Simulation summary

Formula & Space group & Case & experiment & Method & Remark & Result \\
\hline
LuN & Fm-3m & (001) surface, 9.4 Å film & - & PBE & doubtful: it includes the strain energy of another functional's geometry & surface energy 1.2 J m-2 \\
HfMoCN(112̄0) surface & P3m1, #156 & 7.4 Å thin film & - & PBEsol & - & mean nearest-neighbor separation 2.093 Å; distance between the top and bottom atomic planes of the slab 6.074 Å; shortest nearest-neighbor distance 1.980 Å \\
In₂PBr & Pmn2₁, #31 & two-dimensional (2D) nanosheet, thickness 1 layer & - & PBE+D3(BJ) & - & calculated VBM–CBM gap 0.3 eV \\
Ti₃Co₃Ge₂Si & P3, #143 & neutral Ge-site vacancy (VGe) (next to 3 Co and 6 Ti), supercell size: 27 atoms, reference: pure elements & - & PBEsol & - & formation energy E_f 3.2 eV \\
Y4P2S3 & P-6m2 & I substituting for S, 1 in 9 & - & LDA & - & substitutional energy 2.0 eV \\
3C-SiC & F-43m & - & formation enthalpy -62.7 kJ/mol (3C, 298 K) & PET-MAD-S 1.6+D3(BJ) (machine-learned potential) & - & formation enthalpy -0.4 eV/atom \\
RuNi₆Al₇ & P4/mmm, #123 & - & - & MACE-MPA-0 (machine-learned potential) & - & Hill-averaged shear modulus GH 78.41 GPa; VRH-averaged elastic modulus E 204.2 GPa; single-crystal elastic constant C11 231.0 GPa; single-crystal elastic constant C12 144.9 GPa; single-crystal elastic constant C13 138.3 GPa; single-crystal elastic constant C33 242.2 GPa \\
InGaS₃ & C2/m, #12 & - & InGaS3 (P61): band gap 2.73 eV (imaging spectroscopic ellipsometry) & r²SCAN & - & calculated VBM–CBM gap 1.3 eV \\